Simulation summary

Calculations on CoPtF6 (P-31c) with HISS yield a computed widest gap near the Fermi level of 4.899 eV, a computed gap between filled and empty levels of 4.899 eV and a largest spin moment on one atom of 2.757 μB.

With GGA-PBEsol, we obtain for a neutral Sr self-interstitial in Ag3Ga2Sr (P6/mmm) (cell size N_atoms = 36) a density of states within about 0.4 eV of the Fermi level of 0.435 states/eV per atom.

With SCAN+rVV10, we obtain for B-site Ge in AlBLi2S4 (I-4) (1 out of 8) (remark: doubtful: it includes the strain energy of another functional's geometry) a substitution energy of 1.62 eV.

Calculations on a (100)-oriented surface of Cd2Hg2S5Zn (I-4m2) (4.0 Å slab) with LDA yield an electron affinity of 3.78 eV.

Calculations on the (100) surface of CeNi2P2 (I4/mmm) (5.8 Å film) with r²SCAN (remark: doubtful: the cells may be in different spin or electronic states, so their differences needn't come from the stated change) yield a density of states within about 0.2 eV of the Fermi level of 1.279 states/eV per atom.

Calculations on a (100)-oriented surface of AgMgSr6 (I4/mmm) (5.7 Å slab) with BLYP (remark: doubtful: it includes the strain energy of another functional's geometry) yield a surface energy of 0.39 J/m².

Calculations on a neutral Ca-on-Au antisite in CaAuZn2Ge (I4mm) (25-atom cell) with GGA-PBEsol yield a density of states within about 0.4 eV of the Fermi level of 0.331 states/eV per atom.

In experiments on undoped GeTe (distorted rock salt, R3m), the band gap is 0.6 eV. Calculations on Ge-site Cr in alpha-GeTe (12.5% Cr substitution) with Hartree-Fock (remark: doubtful) yield a computed widest gap near the Fermi level of 1.457 eV and a computed gap between filled and empty levels of 0.000 eV.

With LDA (VWN), we obtain for Ga2STe (C2/m) a computed smallest direct gap of 0.542 eV.

Calculations on a neutral Cu interstitial in Hf2Ti2S5Se3 (Pm) (24-atom cell, from the pure elements) with optB88-vdW (remark: doubtful: it includes the strain energy of another functional's geometry) yield a formation energy of 0.27 eV.

With PET-OMat-S (machine-learned potential), we obtain for a (001)-oriented surface of Ag2ScZn (Cmcm) (9.2 Å slab) a surface energy of 0.99 J/m².

Calculations on Ba2MnO2S4Sr (I4/mmm) with GGA-PBEsol yield a density of states within about 0.4 eV of the Fermi level of 0.631 states/eV per atom, a spin polarisation near the Fermi level of 21.02 % and a largest spin moment on one atom of 1.088 μB.